{"formula": "GdWB4", "sg": "No. 191", "xc": "r2SCAN", "largest site-resolved magnetic moment [μ_B]": 6.95, "saturation magnetisation μ_0M_s [T]": 1.30, "absolute spin polarisation at the Fermi level [%]": 23, "energy advantage of parallel spin alignment over the best alternative arrangement [meV per magnetic atom]": 7}
{"formula": "Li8Mn2Pt3RuO16", "sg": "No. 1", "xc": "r²SCAN+U", "remark": "the magnetic order is undecided", "largest site-resolved magnetic moment [μ_B]": 2.64, "saturation magnetisation μ_0M_s [T]": 0.31, "energy advantage of parallel spin alignment over the best alternative arrangement [meV per magnetic atom]": 0.0}
{"formula": "Sr2Cu(PO4)2", "sg": "C2/m", "xc": "r2SCAN", "largest site-resolved magnetic moment [μ_B]": 0.68, "saturation magnetisation μ_0M_s [T]": 0.00, "energy advantage of parallel spin alignment over the best alternative arrangement [meV per magnetic atom]": -16}
{"formula": "ZnMnO2", "sg": "Pna21", "xc": "r2SCAN", "largest site-resolved magnetic moment [μ_B]": 3.93, "saturation magnetisation μ_0M_s [T]": 0.00, "energy advantage of parallel spin alignment over the best alternative arrangement [meV per magnetic atom]": -121}
{"formula": "KNiF2", "sg": "No. 123", "xc": "r2SCAN", "largest site-resolved magnetic moment [μ_B]": 1.06, "saturation magnetisation μ_0M_s [T]": 0.00, "energy advantage of parallel spin alignment over the best alternative arrangement [meV per magnetic atom]": -49}
{"formula": "CoF3", "sg": "I4/m", "xc": "r²SCAN+U", "largest site-resolved magnetic moment [μ_B]": 3.10, "saturation magnetisation μ_0M_s [T]": 0.00, "energy advantage of parallel spin alignment over the best alternative arrangement [meV per magnetic atom]": -182, "experiment": "CoF3 (R-3c): ordered moment = 4.4 μB (for Co, 4.2 K)"}
{"formula": "cesium nickel chloride", "sg": "No. 194", "xc": "PBE", "largest site-resolved magnetic moment [μ_B]": 1.47, "saturation magnetisation μ_0M_s [T]": 0.00, "energy advantage of parallel spin alignment over the best alternative arrangement [meV per magnetic atom]": -2, "experiment": "ordered moment = 1.1 μB (for Ni, neutron diffraction)"}
{"formula": "Cs2CrBr2Cl2", "sg": "No. 64", "xc": "PBE", "largest site-resolved magnetic moment [μ_B]": 3.38, "saturation magnetisation μ_0M_s [T]": 0.19, "energy advantage of parallel spin alignment over the best alternative arrangement [meV per magnetic atom]": 0.0}
{"formula": "MnVTe2", "sg": "No. 164", "xc": "r2SCAN", "largest site-resolved magnetic moment [μ_B]": 4.40, "saturation magnetisation μ_0M_s [T]": 0.00, "energy advantage of parallel spin alignment over the best alternative arrangement [meV per magnetic atom]": -99, "experiment": "Mn0.5V0.5Te (alloy, NiAs type, P63/mmc): ordered moment = 4.8 μB (for Mn, saturation moment per Mn ion, neutron diffraction)"}
{"formula": "TlCuMn2Te4", "sg": "No. 44", "xc": "r²SCAN+rVV10", "largest site-resolved magnetic moment [μ_B]": 4.22, "saturation magnetisation μ_0M_s [T]": 0.46, "absolute spin polarisation at the Fermi level [%]": 72, "energy advantage of parallel spin alignment over the best alternative arrangement [meV per magnetic atom]": 14}
{"formula": "Li2Mn2O3", "sg": "No. 119", "xc": "r2SCAN", "largest site-resolved magnetic moment [μ_B]": 3.86, "saturation magnetisation μ_0M_s [T]": 0.00, "energy advantage of parallel spin alignment over the best alternative arrangement [meV per magnetic atom]": -248}
{"formula": "cubic BaFeO3", "sg": "No. 221", "xc": "r²SCAN+U", "largest site-resolved magnetic moment [μ_B]": 3.60, "saturation magnetisation μ_0M_s [T]": 0.75, "absolute spin polarisation at the Fermi level [%]": 63, "energy advantage of parallel spin alignment over the best alternative arrangement [meV per magnetic atom]": 83, "experiment": "saturation moment per atom = 0.7 μB (cubic perovskite, powder, in a saturating field, magnetisation)"}